First-principles data

PET-MAD-S 1.6 (machine-learned potential) gives Y₅Cu₄Ga (P4/mmm, tetragonal) (ε_[001] = -1.2%, uniaxial) a volume of 21.1 Å³ per atom.
CHGNet 0.3.0 (machine-learned potential) predicts that Hf₂NiCu₃AlGa (P3m1, trigonal) (pressure: 2.5 GPa) has a volume of 14.8 Å³ per atom.
rev-vdW-DF2 gives magnesium metagermanate (P2₁/m, monoclinic) (ε_[010] = +1.5%, uniaxial) a volume of 12.4 Å³ per atom. When unstrained MgGeO3 (C2/c) is measured, the volume is 10.88 Å³/atom (293 K, diffraction).
r2SCAN meta-GGA predicts that AgCu₄Sn (F-43m, cubic) has a volume of 14.2 Å³ per atom.
DFT-LDA predicts that Heusler MnCo₂Si (ε_biax = -2% in the (111) plane) has a volume of 10.2 Å³ per atom. In the lab, unstrained MnCo2Si (Fm-3m) shows a volume of 11.09 Å³/atom (diffraction).
PET-OMat-S (machine-learned potential) gives B1 gallium(III) nitride (ε_biax = +0.75% in the (110) plane) a volume of 9.9 Å³ per atom. In the lab, unstrained GaN (P63mc) shows a volume of 11.52 Å³/atom (diffraction).
DFT (PBEsol) predicts that L12 PtCu₃ (ε_[110] = +1.5%, uniaxial) has a volume of 12.5 Å³ per atom.
MACE-MPA-0+D3(BJ) (machine-learned potential) gives C₄H₂₀Cl₆Ir₂O₆ (P-1, triclinic) a volume of 11.3 Å³ per atom.
MACE-MPA-0 (machine-learned potential) predicts that ordered In₀.₅Ga₀.₅P (P3m1, trigonal) (ε_biax = +3% in the (0001) plane) has a volume of 24.9 Å³ per atom.
SevenNet-0 (machine-learned potential) predicts that 5H-BaCrO3 (P-3m1) (remark: not the ground state) has a volume of 13.4 Å³ per atom.
DFT (PBEsol) predicts that Ga2AlB2N5 (R3m) has a volume of 9.0 Å³ per atom.
optPBE-vdW predicts that Ge₂Si₃C₇ (Amm2, orthorhombic) (pressure: 3 GPa) has a volume of 13.1 Å³ per atom.
HSE06 hybrid DFT gives BaNiPdP₄ (I-4m2, tetragonal) (ε_[100] = -1%, uniaxial) a volume of 18.5 Å³ per atom.
DFT (PBEsol) predicts that CaYPd₂As₂ (P-3m1, trigonal) has a volume of 20.2 Å³ per atom.
DFT-LDA predicts that alpha-mercuric sulfide (ε_biax = -1.5% in the (11-20) plane) has a volume of 20.9 Å³ per atom. When unstrained HgS (P3221) is measured, the volume is 23.55 Å³/atom (diffraction).
SCAN gives ordered PbTe₀.₅S₀.₅ (P4/mmm, tetragonal) a volume of 30.6 Å³ per atom.
r2SCAN meta-GGA predicts that RbNa₂Cu₃P₂ (R-3m, rhombohedral) has a volume of 20.4 Å³ per atom.
MACE-MPA-0 (machine-learned potential) gives EuAgTeF (P4/nmm, tetragonal) a volume of 22.7 Å³ per atom.
HSE06 hybrid DFT predicts that Al₆P₂AsSb₃ (P3m1, trigonal) has a volume of 25.1 Å³ per atom.
PET-MAD-S 1.6 (machine-learned potential) gives CaVAsO6 (P312) a volume of 11.7 Å³ per atom.
r2SCAN meta-GGA predicts that Cr₂TaMoC₄ (Pmm2, orthorhombic) (ε_[010] = -1.5%, uniaxial) has a volume of 9.6 Å³ per atom.
HSE06 hybrid DFT predicts that Nb₃Co₃Al₂ (R32, rhombohedral) has a volume of 13.9 Å³ per atom.
HSE06 hybrid DFT gives Ba₂Mg₂Sb₃ (C2/m, monoclinic) (ε_[001] = +0.5%, uniaxial) a volume of 34.4 Å³ per atom.
PET-OMat-S (machine-learned potential) gives Pb₇Se₆Te (C2/m, monoclinic) a volume of 30.8 Å³ per atom.
HSE06 hybrid DFT gives LiLaO₂ (P4/nmm, tetragonal) a volume of 14.4 Å³ per atom.
EAM (force field) predicts that TiAg₈ (I4/mmm, tetragonal) has a volume of 17.2 Å³ per atom.
DFT (PBEsol) predicts that hexagonal tungsten(VI) oxide (P6/mmm, hexagonal) (ε_biax = +2% in the (11-20) plane) has a volume of 15.6 Å³ per atom. In the lab, unstrained WO3 (P6/mmm) shows a volume of 14.99 Å³/atom (diffraction).
DFT (PBEsol) predicts that Fe2GaC (P-6m2) (-2% biaxial strain in the (10-10) plane) has a volume of 10.1 Å³ per atom.
r2SCAN meta-GGA gives Cu3IrIn8 (Pm-3m) (at 1.5 GPa) a volume of 20.6 Å³ per atom.
SevenNet-0 (machine-learned potential) predicts that Y₂BiTe (R-3m, rhombohedral) has a volume of 30.5 Å³ per atom.
HSE06 hybrid DFT predicts that Ba₃W₂O₉ (R-3m, rhombohedral) has a volume of 14.2 Å³ per atom. When Ba3W2O9 (R-3c) is measured, the volume is 14.77 Å³/atom (diffraction).
GAM predicts that ZrZnPbAl (Pmmm, orthorhombic) (ε_biax = -0.8% in the (001) plane) has a volume of 19.7 Å³ per atom.